Calculated properties

1. Zn2BeTe3 [Cc]: r2SCAN, averaged at 300 K direction-averaged hole mass 0.508 mₑ
2. VFeCo [I4mm]: DFT-r2SCAN cell volume per atom 12.0 Å3/atom
3. GeP2 [P-421m]: r2SCAN+rVV10, averaged at 300 K direction-averaged hole mass 0.40 mₑ
4. Sr3Ca2Au2O8 [Fmmm]: r2SCAN, of the electrons alone, at long wavelengths refractive index 2.080, birefringence Δn 0.156
5. KTa2S4 [Pmm2]: DFT-r2SCAN ΔHf -1.40 eV per atom
6. KAlF4 [P2_1/c]: DFT-r2SCAN total magnetic moment per atom 0.00 Bohr magnetons per atom
7. LaPd2H2 [P6/mmm]: linear response in PBEsol electron-phonon coupling parameter λel-ph 0.49
8. LiHCl2 [Fdd2]: DFT (LDA) absorption length at 30.4 nm (TDDFT) 441.5 nm, absorption length at 58.4 nm (TDDFT) 14.0 nm, TD-DFT reflectivity R at λ = 30.4 nm 0.19 %, TD-DFT reflectivity R at λ = 58.4 nm 6.6 %, ratio of the absorption depth at 30.4 nm to that at 58.4 nm 31.5
9. SrCa2H6 [P-3m1]: r2SCAN+rVV10 volumetric mass density 2.25 g cm⁻³, energy relative to competing phases 48 meV/atom, atomization energy per atom 2.91 eV per atom
10. B2 ThSe: DFT-r2SCAN ρph(300 K) along the best-conducting direction (r2SCAN) 5.75 μΩ-cm, resistivity anisotropy ρ_max/ρ_min (r2SCAN) 1, electrical resistivity due to phonon scattering at 77 K, calculated with Ziman's formula and the r2SCAN functional 1.03 μΩ-cm, r2SCAN relative temperature coefficient of the electron-phonon resistivity, d(ln ρ)/dT, at 300 K 0.35 % per K, r2SCAN Drude scattering time τ at 300 K 35.7 fs, plasma energy ħω_p (r2SCAN) 4.88 eV
11. Cs2Hg3Sn2S8 [P-1]: DFT-HSE06 computed direct band gap 2.72 eV
12. AcPtSn [P-62m]: anisotropic Eliashberg theory in PBEsol anisotropic Eliashberg Tc 0.0 K
13. PbZrF6 [P2/c]: r2SCAN, of the electrons alone, at long wavelengths birefringence Δn 0.050, refractive index 1.728
14. Pd2ICl3 [P1], temperature: 300, bands: hse06, doping: 19: Boltzmann transport at a constant relaxation time (r2SCAN's bands fitted to HSE06's, with spin-orbit coupling) p-type Seebeck coefficient S (10¹⁹ cm⁻³, 300 K, CRTA) 365 μV/K, hole inertial (conductivity) effective mass at 300 K for p = 10¹⁹ cm⁻³ 1.33 mₑ, Nv*K* (p-type, 10¹⁹ cm⁻³, 300 K) 1.5, p-type power factor maximised over carrier concentration at 300 K for a 10 fs scattering time 7.0 μW/(cm K²), doping-optimized p-type power factor along the most favorable axis at 300 K for a 10 fs scattering time 14.6 μW/(cm K²), peak σS² along the most favourable axis relative to σS² along the least favourable axis at equal p-type doping (300 K) 10.7
15. CsBaI3 [Pnma]: r2SCAN+rVV10 ΔHf -1.97 eV per atom
16. CuHg2SbF6 [P-31m]: r2SCAN+rVV10 cell volume per atom 14.6 Å3/atom
17. CsNdO2 [P6_3/mmc]: DFT-HSE06 (remark: 4f levels left out) computed bandgap 4.23 eV
18. CaPt4Cd4 [I4/mmm]: DFT-PBE computed bandgap 0.00 eV
19. Pb3TiO6 [R3]: DFT-r2SCAN cell volume per atom 16.9 Å3/atom
20. MgSiF6 [R-3]: DFT-r2SCAN (remark: without LO-TO splitting) top zone-centre optical mode 729 cm⁻¹
21. InReO4 [I4_1/a]: DFT-HSE06 computed bandgap 2.17 eV
22. NaNdTi2O6 [Pmn21]: r2SCAN, of the electrons alone, at long wavelengths refractive index 2.369, birefringence Δn 0.072
23. Zn2BeH2F4 [C2]: HSE06+D3 ΔHf -1.87 eV per atom
24. delafossite CuBO2: DFT-r2SCAN total magnetic moment per atom 0.00 Bohr magnetons per atom
25. Ca4MnO6 [R-3c], element: Ca: harmonic phonons (r2SCAN, with PBE+U's Born charges) r2SCAN frequency of the lowest optical mode at Γ (negative values denote imaginary frequencies) 119 cm⁻¹, r2SCAN maximum zone-center phonon frequency without the nonanalytic correction 623 cm⁻¹, r2SCAN frequency of the softest cell-doubling mode (imaginary shown as negative) 89 cm⁻¹, wavenumber of the largest imaginary mode at the r²SCAN level (written as negative, 0 if absent) 0 cm⁻¹, phonon cutoff frequency from r2SCAN 625 cm⁻¹, ⟨ωph⟩ (r2SCAN) 333 cm⁻¹
26. ZrO2 [P2_1/m]: DFT-HSE06 computed bandgap 5.89 eV [expt.: ZrO2 (phase not stated): band gap 6.0 eV (298 K)]
27. LaAu3In4 [P4/mmm]: DFT-r2SCAN lowest optical phonon frequency 31 cm⁻¹, maximum phonon frequency ω_max at the Gamma point (no NAC) 157 cm⁻¹, frequency ω for in-phase motion of lanthanum and its periodic copies 64 cm⁻¹
28. Hg2SnSe4 [Pc]: the Wannier-Mott model (on r2SCAN's masses and permittivity) exciton radius in the hydrogenic Wannier-Mott model 60.7 Å, excitonic binding energy EB from the Mott–Wannier model 0.014 eV
29. Mo3P [I-42m]: PBEsol, quasi-harmonic to first order average linear thermal expansion coefficient from 300 to 1000 K calculated with PBEsol 6.9 ppm/°C, mean linear thermal expansivity at 300 K calculated with the PBEsol functional 6.3 ppm/°C, mode-averaged Grüneisen parameter at 300 K calculated with the PBEsol functional 1.93, (∂P/∂T)_V at 300 K from PBEsol 5.14 MPa/K
30. monoclinic BaCO3, temperature: 300: Boltzmann equation in r2SCAN lattice thermal conductivity (κxx + κyy + κzz)/3 at 300 K in r2SCAN 1.87 W/mK, lowest principal lattice thermal conductivity at 300 K from the phonon Boltzmann equation with r2SCAN force constants 1.33 W/mK, κL,max/κL,min at 300 K (r2SCAN, BTE) 1.66, ⟨Γ/ω⟩ (phonon BTE, r2SCAN, 300 K) 7.4 %, relative coherence contribution to the lattice thermal conductivity at 300 K (BTE, r2SCAN) 11 % [expt.: BaCO3 (Pnma): thermal conductivity 2.3 W/(m K) (polycrystal, 99% dense, 308 K, steady state)]
31. BaMg2Hg2 [I4/mmm]: DFT-PBEsol computed bandgap 0.00 eV
32. AgAuS [Cmcm]: DFT-r2SCAN low-frequency dielectric constant 19.1